First-principles data

Al8AsP3Sb4 (space group R3m, rhombohedral), +2% uniaxial strain along [11-20]
functional: GGA-PBEsol
volume: 25.2 Å³/atom

InGaNAs (space group P3m1), -1.2% uniaxial strain along [0001]
functional: PET-OMAD-S (machine-learned potential)
volume: 18.7 Å³/atom

hexagonal hafnium diboride, +1.6% biaxial strain in the (0001) plane
functional: LDA
volume: 9.7 Å³/atom
experiment: unstrained HfB2 (P6/mmm): volume 9.90 Å³/atom (diffraction)

CdIr4 (space group R-3m, rhombohedral), +0.75% biaxial strain in the (0001) plane
functional: vdW-DF
volume: 16.1 Å³/atom

F2STi (space group P4/mmm, tetragonal)
functional: WC
volume: 17.4 Å³/atom

Cd2SSe (space group P4/mmm)
functional: revPBE
volume: 23.0 Å³/atom

HfSSe (space group P3m1), P3m1 order with 25% unlike pairs
functional: MACE-MPA-0+D3(BJ) (machine-learned potential)
volume: 22.7 Å³/atom

bcc aluminium
functional: rev-vdW-DF2
volume: 17.0 Å³/atom
experiment: Al (Fm-3m): volume 16.41 Å³/atom (diffraction)

lithium tetrathiophosphate (Li3PS4) (space group I-42m, tetragonal), at 2.5 GPa
functional: r²SCAN
volume: 18.4 Å³/atom

ZB indium monophosphide
functional: Vashishta (force field)
volume: 25.3 Å³/atom
experiment: volume 25.03 Å³/atom (diffraction)

wurtzite AlN (space group P63mc), -2% biaxial strain in the (0001) plane
functional: MACE-MPA-0 (machine-learned potential)
volume: 10.4 Å³/atom
experiment: unstrained AlN (P63mc): volume 10.43 Å³/atom (diffraction)

CdTiSb2 (space group R3m)
functional: SevenNet-0 (machine-learned potential)
remark: doubtful: it relaxed to a cell whose proportions differ from the given one's by over 8%
volume: 26.1 Å³/atom

MnFePd3Ni3 (space group Pmm2)
functional: GGA-PBEsol
volume: 12.5 Å³/atom

SSeZn2 (space group P-4m2, tetragonal), -1.2% uniaxial strain along [001]
functional: Stillinger-Weber (force field)
volume: 21.4 Å³/atom

NbMoO5 (space group Amm2), -1.5% uniaxial strain along [001]
functional: GGA-PBE
volume: 13.7 Å³/atom

rock-salt indium mononitride
functional: AM05
volume: 12.8 Å³/atom
experiment: InN (P63mc): volume 15.39 Å³/atom (diffraction)